Calculated properties

## Ca3Y in Pm-3m
PET-MAD-S 1.6 (machine-learned potential) results
remark: without LO-TO splitting
highest-frequency Γ mode without LO–TO splitting: 180 cm⁻¹

## VSn2S3Se3 in R3, +2.4% biaxial strain parallel to (0001)
rev-vdW-DF2 results
remark: without LO-TO splitting
highest-frequency Γ mode without LO–TO splitting: 357 cm⁻¹

## changchengite (IrBiS)
r²SCAN results
remark: without LO-TO splitting
highest-frequency Γ mode without LO–TO splitting: 329 cm⁻¹
experimental value: highest zone-centre phonon 328.8 cm⁻¹ (single crystal, 295 K, Raman)

## SrZrAu2 in P4/mmm
PET-OMat-S (machine-learned potential) results
remark: without LO-TO splitting
highest-frequency Γ mode without LO–TO splitting: 148 cm⁻¹

## BaGe2Br6 in C2/m
r²SCAN+rVV10 results
remark: without LO-TO splitting
highest-frequency Γ mode without LO–TO splitting: 168 cm⁻¹

## TlMgGaCl6 in P312
PBEsol results
remark: without LO-TO splitting
highest-frequency Γ mode without LO–TO splitting: 304 cm⁻¹

## K2ThPbSeS3 in Pm
PBEsol results
remark: without LO-TO splitting
highest-frequency Γ mode without LO–TO splitting: 272 cm⁻¹

## CaCuBiTe3 in P2_1/m
PBEsol results
remark: without LO-TO splitting
highest-frequency Γ mode without LO–TO splitting: 173 cm⁻¹

## Mg2Rh4ZnSi in P4/mmm
PBEsol results
remark: without LO-TO splitting
highest-frequency Γ mode without LO–TO splitting: 371 cm⁻¹

## La2PtZnSi2 in P-6m2
PET-OMAD-S (machine-learned potential) results
remark: without LO-TO splitting
highest-frequency Γ mode without LO–TO splitting: 318 cm⁻¹

## BaMgRh2N2 in P4/mmm
SG4 results
remark: without LO-TO splitting
highest-frequency Γ mode without LO–TO splitting: 845 cm⁻¹

## CoNiSn2 in P-3m1
HSE06 results
remark: without LO-TO splitting
highest-frequency Γ mode without LO–TO splitting: 251 cm⁻¹

## AgAlSn in F-43m, at the lattice parameters of PtAlSn
r²SCAN results
remark: without LO-TO splitting
highest-frequency Γ mode without LO–TO splitting: 221 cm⁻¹

## rock-salt MnSe
HSE06 results
remark: not the ground state; without LO-TO splitting
highest-frequency Γ mode without LO–TO splitting: 127 cm⁻¹

## LuTaO4 in I-4m2
MACE-MPA-0 (machine-learned potential) results
remark: without LO-TO splitting
highest-frequency Γ mode without LO–TO splitting: 670 cm⁻¹

## TiS3 in Cmcm, -1.5% biaxial strain parallel to (010)
LDA results
remark: without LO-TO splitting
highest-frequency Γ mode without LO–TO splitting: 537 cm⁻¹
experimental value: unstrained TiS3 (P21/m): highest zone-centre phonon 559 cm⁻¹ (Ag diatomic S-S stretch, Raman)

## TiPtGe in P6_3/mmc
PET-OMAD-S (machine-learned potential) results
remark: without LO-TO splitting
highest-frequency Γ mode without LO–TO splitting: 247 cm⁻¹

## FrNa2AsS4 in I-42m, +1.5% biaxial strain parallel to (100)
r²SCAN results
remark: without LO-TO splitting
highest-frequency Γ mode without LO–TO splitting: 400 cm⁻¹

## PbSnSSe in R3m, under 0.5 GPa
r²SCAN results
remark: without LO-TO splitting
highest-frequency Γ mode without LO–TO splitting: 231 cm⁻¹

## ScAlPAs in Cc
PET-OMat-S (machine-learned potential) results
remark: without LO-TO splitting
highest-frequency Γ mode without LO–TO splitting: 379 cm⁻¹

## WNi4 in I4/mmm, at the lattice parameters of WRh4
r²SCAN results
remark: without LO-TO splitting
highest-frequency Γ mode without LO–TO splitting: 160 cm⁻¹

## Y2PtZn in P4/mmm
PBEsol results
remark: without LO-TO splitting
highest-frequency Γ mode without LO–TO splitting: 186 cm⁻¹

## Ti6N in P-31m
PBEsol results
remark: without LO-TO splitting
highest-frequency Γ mode without LO–TO splitting: 575 cm⁻¹

## Co3N in P6_322, -0.75% biaxial strain parallel to (11-20)
PBEsol results
remark: without LO-TO splitting
highest-frequency Γ mode without LO–TO splitting: 604 cm⁻¹